First-principles data

compound  space group  case  theory  result  experiment
RbScIn₂Cl₆  #146  -  PBEsol  elastic constant C13 12.37 GPa; elastic constant C33 12.24 GPa; elastic constant C44 5.97 GPa; Poisson's ratio (Hill average) 0.419; longitudinal speed of sound in a polycrystal 2.456 km/s; transverse speed of sound in a polycrystal 0.915 km/s  -
Sc2TiAuC  P4/mmm  at 4 GPa  r²SCAN+rVV10  density of states within about 0.2 eV of the Fermi level 0.698 states/eV per atom  -
SrAu₂As₂  #139  -  PBEsol  bulk modulus 81 GPa  -
BaS2  Immm  -  PBEsol  volume 29.2 Å³/atom  BaS2 (C2/c): volume 29.04 Å³/atom (diffraction)